First-principles data

[optB86b-vdW] 2H-NbS2 in P63/mmc: mean atomic volume = 18.9 Å^3/atom
[r2SCAN meta-GGA] Ru2SiAs in Pmn2_1: mean atomic volume = 14.2 Å^3/atom
[DFT (PBE)] Pd2MgY2 in P4/mbm: mean atomic volume = 22.6 Å^3/atom
[r2SCAN meta-GGA] ThSc2SrO6 in Pmc2_1: mean atomic volume = 13.2 Å^3/atom
[DFT (PBE)] ZnPt2Sc in Fm-3m, spin-paired calculation: mean atomic volume = 16.2 Å^3/atom
[r2SCAN meta-GGA] GaCu3Sr4O8 in I4/mmm: mean atomic volume = 13.9 Å^3/atom
[DFT (PBE)] LiCuMn3S4 in Pban: mean atomic volume = 19.9 Å^3/atom
[r2SCAN meta-GGA] VFe in P4/nmm: mean atomic volume = 12.5 Å^3/atom [experimental value: VFe (Pm-3m): volume = 12.32 Å³/atom (diffraction)]